r²SCAN predicts that AuCaGeZn2 [#107] has a ΔHf of -0.5 eV atom⁻¹.
HSE06 gives ordered Mg0.2Hg0.8Se0.4Te0.6 [#119] a ΔHf of -0.5 eV atom⁻¹.
MS2 gives AuC4CuRb2 [#47] a ΔHf of 0.3 eV atom⁻¹.
HSE06 gives Br2Cl4Cs2Ge [#139] a ΔHf of -1.4 eV atom⁻¹.
PBEsol predicts that WFe2 [Fd-3m] has a ΔHf of -0.1 eV atom⁻¹.
r²SCAN gives BaHfV2O8 [P-3m1] a ΔHf of -3.2 eV atom⁻¹.
PET-OMat-S (machine-learned potential) predicts that S3Se2TeZn6 [#5] has a ΔHf of -0.7 eV atom⁻¹.
SCAN+rVV10 predicts that ordered MgSn0.5Ge0.5As2 [#82] has a ΔHf of -0.3 eV atom⁻¹.
HSE06 gives CuLaSi3 [#107] a ΔHf of -0.4 eV atom⁻¹.
RPA@r²SCAN gives LiRh2Sn [#225] a ΔHf of -0.6 eV atom⁻¹.
MS-PBEl predicts that CoIr3Sb4Te4 [#146] has a ΔHf of -0.4 eV atom⁻¹.
SevenNet-0+D3(BJ) (machine-learned potential) gives KTaO3 (potassium tantalum oxide) [#65] a ΔHf of -2.7 eV atom⁻¹. As measured, KTaO3 (perovskite, Pm-3m) has a formation enthalpy of -1408 kJ/mol, or -2.919 eV/atom (powder, calorimetry).
PET-OMat-S (machine-learned potential) gives Ag2S2SiTe [#44] a ΔHf of -0.3 eV atom⁻¹.
r²SCAN predicts that B2O4SSeY2 [#8] has a ΔHf of -2.7 eV atom⁻¹.
SCAN+rVV10 gives ordered Mg0.2Zn0.8S0.6Te0.4 [#8] (remark: doubtful: it includes the strain energy of another functional's geometry) a ΔHf of -0.8 eV atom⁻¹.
r²SCAN predicts that AgCuFe2O4 [P-6m2] (remark: doubtful: it relaxed to a cell whose proportions differ from the given one's by over 8%) has a ΔHf of -1.2 eV atom⁻¹.